* Mo4Ge3Sn (Amm2), at 1 GPa: OFR2 volume 20 Å³/atom
* HfNi3Si4 (Pm): PET-OMat-S (machine-learned potential) volume 14 Å³/atom
* Ag2Al (C2/c): PBEsol volume 16 Å³/atom
* Ca2BiTaO6 (C2/m): r2SCAN volume 14 Å³/atom
* rutile WO2: r2SCAN volume 11 Å³/atom; vs measured: WO2 (P21/c): volume = 11.09 Å³/atom (diffraction)
* Hf2Co2Ag (P4/mbm): vdW-DF3-opt2 volume 16 Å³/atom
* MgAlInSiO6 (R3): r2SCAN+rVV10 volume 10 Å³/atom
* Hf3Mn3Ru4Ir2 (P4/mmm): SevenNet-l3i5 (machine-learned potential) volume 16 Å³/atom
* AuSbO2 (R-3m): PBEsol volume 17 Å³/atom
* Cs2AgCuBr6 (I4/mmm), (001) in-plane biaxial strain of +3%: PET-MAD-S 1.6+D3(BJ) (machine-learned potential) volume 32 Å³/atom
* TaNb2MoCo8 (P3m1): r2SCAN volume 13 Å³/atom
* Pb2ZnF6 (I4/mmm): LDA volume 13 Å³/atom
* GaNbO4 (P1), ordered P1 structure with 59% unlike-atom pairs: MACE-MPA-0 (machine-learned potential) volume 13 Å³/atom; vs measured: GaNbO4 (C2): volume = 12.59 Å³/atom (diffraction)
* Ti2ZnGa (P4/mmm), +3.6% biaxial strain in the (001) plane: PET-OMat-S (machine-learned potential) volume 16 Å³/atom
* C2H6Hg2O6S2 (C2/c), under 3 GPa: MACE-MPA-0+D3(BJ) (machine-learned potential) volume 12 Å³/atom
* WMo11 (Immm): EAM (force field) volume 16 Å³/atom
* In4Se5S3 (Cm), ordered Cm structure with 40% unlike-atom pairs: HSE06+D3 volume 25 Å³/atom
* CoIr3 (Pm-3m): PBEsol volume 13 Å³/atom
* Ba2FePbO6 (Fm-3m): PET-OMat-S (machine-learned potential) (remark: not the ground state) volume 15 Å³/atom
* Mn2CoZn (F-43m): PBEsol (remark: not the ground state) volume 12 Å³/atom
* CdSnSTe (P4/mmm), under 2 GPa: PET-OMAD-S (machine-learned potential) volume 25 Å³/atom
* Nb2CSb MAX phase (P63/mmc): PBEsol volume 16 Å³/atom
* LiS (I4/mmm): r2SCAN volume 21 Å³/atom
* K3BP2 (C2/c): HSE06 volume 29 Å³/atom; vs measured: volume = 29.20 Å³/atom (diffraction)
* ZrB12 (Fm-3m), (001) in-plane biaxial strain of +1%: OFR2 volume 8 Å³/atom; vs measured: unstrained ZrB12 (Fm-3m): volume = 7.81 Å³/atom (140 K, diffraction)
* IrAl (P213): r2SCAN volume 14 Å³/atom
* MgPtNiIn (F-43m), under 6 GPa: PBEsol volume 15 Å³/atom
* InGaP2 (P3m1), +3% biaxial strain in the (0001) plane: HSE06 volume 24 Å³/atom
* Fe4CoAl5 (P4/mmm): BEEF-vdW volume 12 Å³/atom
* cubic CaSiO3 perovskite (Pm-3m), -3% uniaxial strain along [001]: PBEsol+D3 volume 9 Å³/atom; vs measured: unstrained CaSiO3 (P-1): volume = 12.18 Å³/atom (diffraction)
* Au3Cu2 (P-3m1), +1.2% uniaxial strain along [11-20]: MACE-MPA-0 (machine-learned potential) volume 17 Å³/atom
* LiZn2ScO4 (I-42m): r2SCAN volume 12 Å³/atom